Computed values

SrCa₂AlO₄F (space group I4/mcm, no. 140) was studied in a calculation of Ce³⁺'s light (PBEsol ΔSCF and a learned potential's force constants), where its linewidth of each of the two Ce(III) emission sub-bands at 300 K equals 175 meV.
Within HSE06, eulytine-type bismuth germanate is found to have a net spin moment of 0.00 μB per atom.
Within r2SCAN, LiMnPd14S16 (space group P1) is found to have a compression modulus of 107 GPa.
ruthenium niobium oxide (Ru₂Nb₃O₁₀) (space group P4₂/mnm, no. 136) was studied in SCAN, where its density equals 6.31 g/cm³ and its density of states at the Fermi energy equals 0.19 per eV per atom.